Simulation summary

[r²SCAN+rVV10] orthorhombic LaTiSb3 (Pbcm, #57): formation energy = -0.89 eV per atom
[r²SCAN+U+rVV10] rhombohedral Mn3WO6 (R3, #146), (10-17) slab: surface energy = 1.16 J/m²
[r²SCAN+U] hexagonal lithium nickel borate (P-6, #174), (11-21) slab (remark: may be polar): surface energy = 1.10 J/m²
[r²SCAN+rVV10] tetragonal AgGa2AsSe2 (I-4m2, #119): formation energy = -0.47 eV per atom
[HSE06] orthorhombic Pb15Zr16GeO48 (Imm2, #44): net magnetic moment = 0.00 μB per atom
[r²SCAN+rVV10] monoclinic Sn5Se7 (C2/m, #12), (20-1) slab: work function = 4.53 eV
[r2SCAN] tetragonal HfTi3Sb2 (I4mm, #107): volume = 19.5 Å³ per atom
[r2SCAN] Ni3Al15Ge4 (Im-3m): net magnetic moment = 0.00 μB per atom
[a learned potential, on slabs that it relaxed and DFT didn't] orthorhombic La327 (Cmcm, #63): mean surface energy of the equilibrium shape, from slabs that a learned potential relaxed and DFT didn't = 1.42 J/m², share of the equilibrium shape on its main form of face, from slabs that a learned potential relaxed and DFT didn't = 35 %, flatness of the equilibrium shape, from slabs that a learned potential relaxed and DFT didn't = 1.01, elongation of the equilibrium shape, from slabs that a learned potential relaxed and DFT didn't = 1.05, sphericity of the equilibrium shape, from slabs that a learned potential relaxed and DFT didn't = 0.96
[r2SCAN] triclinic Ba8Sr7Bi8CdIn8O48 (P1, #1), (01-2) slab: surface energy = 1.14 J/m²
[r2SCAN] YHf3N4 (P63/mmc), interstitial Co: binding energy of one added Co atom = -5.52 eV, volume that one added Co atom takes up = 16.1 Å³, change of the cell's net moment with one Co atom added = 0.00 μB
[r²SCAN+rVV10] orthorhombic Rb2Ag2ZrSe4 (C222, #21): volume = 29.4 Å³ per atom
[r²SCAN+rVV10] orthorhombic CuAu6Al2 (Fmmm, #69), (133) slab: surface energy = 1.21 J/m²
[r²SCANh] Sr4Sn5GeO16 (Cm): formation energy = -2.20 eV per atom
[r2SCAN] monoclinic Pd9Te4 (P21/c, #14) (remark: with most of the surface rearranged): elongation of the equilibrium shape = 1.02, flatness of the equilibrium shape = 1.085, share of the equilibrium shape on its main form of face = 23 %, mean surface energy of the equilibrium shape = 0.77 J/m², formation energy of a 5 nm particle = -0.206 eV per atom, sphericity of the equilibrium shape = 0.95
[r²SCAN+U] AgCrF4 (P21/c): volume = 12.9 Å³ per atom
[r2SCAN] orthorhombic Ti4GaN2 (Cmcm, #63), (023) slab: work function = 3.59 eV
[r²SCAN+rVV10] tetragonal CaLa5S8 (I-4, #82): elongation of the equilibrium shape = 1, flatness of the equilibrium shape = 1.01, mean surface energy of the equilibrium shape = 0.90 J/m², formation energy of a 5 nm particle = -2.345 eV per atom, sphericity of the equilibrium shape = 0.97
[r2SCAN] orthorhombic Sr3Pt2Zn3 (Cmcm, #63): bulk modulus = 48 GPa
[r2SCAN] α-silver antimony sulfide (Cc, #9), spin polarization neglected: volume = 22.6 Å³ per atom [experimental value: AgSbS2 (Cc): volume 23.17 Å³/atom (diffraction)]
[r2SCAN] ZrGe7Si16S48 (C2), (110) surface: surface energy = 0.46 J/m²
[r2SCAN] hexagonal Gd2Co7B3 (P6/mmm, #191), (0001) slab: adsorption energy of H by r2SCAN = -0.82 eV, adsorption energy of CH3 by r2SCAN = -0.10 eV, adsorption energy of H less that of CH3 by r2SCAN = -0.72 eV
[r2SCAN] orthorhombic Bi3GaS6 (Cmc21, #36): net magnetic moment = 0.00 μB per atom
[PBEsol] rhombohedral HfNi6Si4 (R-3m, #166), (0001) slab, spin polarization neglected: surface energy = 2.12 J/m²